1. Mo5N8Ti3 (Pmm2, orthorhombic), +3% strain along [001], no Poisson relaxation: DFT (PBEsol) N(E) within ~0.4 eV of EF 0.345 states/eV per atom
2. indium monosulfide, sheet, in-plane εxx = εyy = +6%: PBEsol+D3 VBM depth below vacuum 6.10 eV
3. Bi3Ga2In (P3m1, trigonal), -1.6% (0001) biaxial strain: SevenNet-l3i5 (machine-learned potential) V/N 35.1 Å³/atom
4. Au4GeHgLa2 (R-3m, rhombohedral): DFT (LDA) N(E) within ~0.2 eV of EF 0.451 states/eV per atom
5. full-Heusler MnNi2Sn: DFT (r2SCAN) N(E) within ~0.2 eV of EF 0.506 states/eV per atom, average band velocity magnitude at EF 5.754 10⁵ m/s, spin polarization P close to the Fermi level -24.15 %, maximum site-projected spin moment 3.729 μ_B
6. ordered MoS1.75Se0.25 (P3m1, trigonal), at 1 GPa: HSE06@PBE calculated Eg (direct) 1.927 eV
7. CMoN3TaTi2 (P3m1, trigonal): DFT (PBEsol) total DOS at the Fermi energy 0.673 states/eV per atom, spin polarization P close to the Fermi level 19.95 %, maximum site-projected spin moment 0.263 μ_B
8. K2PtC2 (P-3m1): DFT (PBE) calculated E_gap 0.92 eV
9. In2Ga3As5 (R3m): DFT (PBEsol) lattice parameter a 4.123 angstrom, unit-cell parameter c 50.65 angstrom, density ρ 5.434 g/cm3, nearest-neighbor distance averaged over all atoms 2.484 angstrom, shortest In–neighbor distance in the first coordination shell 2.578 angstrom, d_max from In to its first coordination shell 2.631 angstrom
10. InGaAlSb3 (Imm2), -1% biaxial strain in the (100) plane: DFT (PBEsol) lowest zone-center optical phonon frequency (negative if imaginary) 38.89 1/cm
11. L12 FePd3: DFT (PBE) elastic stiffness coefficient c12 141.0 GPa, elastic stiffness coefficient c44 91.45 GPa, maximum site-projected spin moment 3.293 μ_B, VRH Poisson's ratio 0.326, polycrystalline longitudinal elastic wave velocity vl 4.929 km s⁻¹, transverse wave speed cT in a polycrystalline solid 2.507 km s⁻¹ [experiment: C44 = 90 GPa (L12 ordered (Cu3Au type), 80 K), ordered moment = 2.73 μB (AuCu3 type, for Fe, literature value, atomic order possibly incomplete)]
12. C5Ti8 (R-3m, rhombohedral), ε_biax = -2.25% in the (0001) plane, all other strains zero: GFN1-xTB (tight binding) energy relative to the unstrained structure 18.94 meV/atom, mean in-plane stress (negative in compression) -12.61 GPa
13. Ag2Cu3PdSn2 (Pm, monoclinic), -2.4% strain along [100], no Poisson relaxation: DFT (PBE) (remark: doubtful) energy relative to the unstrained structure 4.113 meV/atom
14. ordered Cs0.5Na0.5Cl (R-3m, rhombohedral): DFT (r2SCAN) V/N 30.9 Å³/atom
15. NaAgH2O2 (P21212): DFT (PBE) (remark: doubtful) hole conductivity effective mass (directional harmonic mean) 1.650 m₀
16. wurtzite gallium nitride, -1.5% strain along [0001], no Poisson relaxation: DFT (r2SCAN) energy relative to the unstrained structure 3.189 meV/atom, longitudinal stress in uniaxial tension (+) or compression (−) -5.744 GPa
17. IrNiRu2 (P-6m2, hexagonal): DFT (PBEsol) ΔHf 0.08 eV atom⁻¹
18. HfO4V (Pmmn, orthorhombic), at 8 GPa: BLYP V/N 10.4 Å³/atom
19. ordered Ta0.5Nb0.5MoP2 (Imm2, orthorhombic), +1.6% (100) biaxial strain: DFT (PBE) V/N 15.5 Å³/atom
20. ordered Mg0.5Cd0.5Sc2Al (R-3m, rhombohedral), -2% (10-10) biaxial strain: DFT (LDA) calculated E_gap 0.00 eV
21. GeSbScTe4 (I-4m2, tetragonal): DFT (r2SCAN) (remark: doubtful: it includes the strain energy of another functional's geometry) ΔHf -0.44 eV atom⁻¹
22. Ag2O8SnV3 (Cc, monoclinic): PBE+U magnetic moment per atom 0.00 μ_B/atom
23. Al3As8B5 (Pm, monoclinic): r2SCAN+rVV10 calculated E_gap 0.00 eV
24. GaLiS4V (Imma, orthorhombic), +2% (100) biaxial strain: DFT (PBEsol) d_max from S to its first coordination shell 2.549 angstrom, εzz (z normal to the (100) plane) -2.351 %
25. Li2O6WZr (R3, rhombohedral), -1% (0001) biaxial strain: MACE-MPA-0 (machine-learned potential) V/N 11.1 Å³/atom
26. matlockite-type BaFI (P4/nmm, tetragonal): GLLB-SC calculated E_gap 6.78 eV
27. ordered Cs0.5Li0.5TaO3 (R32, rhombohedral), same cell size and shape as RbLiTa2O6: HSE06@PBE calculated E_gap 3.96 eV
28. NaPSe2 (C2/m, monoclinic): DFT (r2SCAN) ΔHf -0.58 eV atom⁻¹
29. TaW2N3 (P-62c), +1.2% biaxial strain in the (0001) plane: DFT (PBE) N(E) within ~0.4 eV of EF 0.474 states/eV per atom, energy relative to the unstrained structure 6.256 meV/atom, mean in-plane stress (negative in compression) 8.118 GPa
30. ordered Ge0.5Si0.5S2 (P-4m2, tetragonal): r2SCAN+rVV10 (remark: without LO-TO splitting) highest phonon wavenumber at q = 0 (without LO–TO splitting) 625 1/cm
31. cubic perovskite CaHfO3 (Pm-3m), at 1.5 GPa: RPBE (remark: doubtful) hole conductivity effective mass (directional harmonic mean) 1.280 m₀
32. Hf3InN4 (Pm-3m): DFT (PBEsol) density ρ 12.37 g/cm3, nearest-neighbor distance averaged over all atoms 2.280 angstrom, lattice parameter a 4.560 angstrom, ⟨dNN⟩ (In site, 6-fold coordination) 2.280 angstrom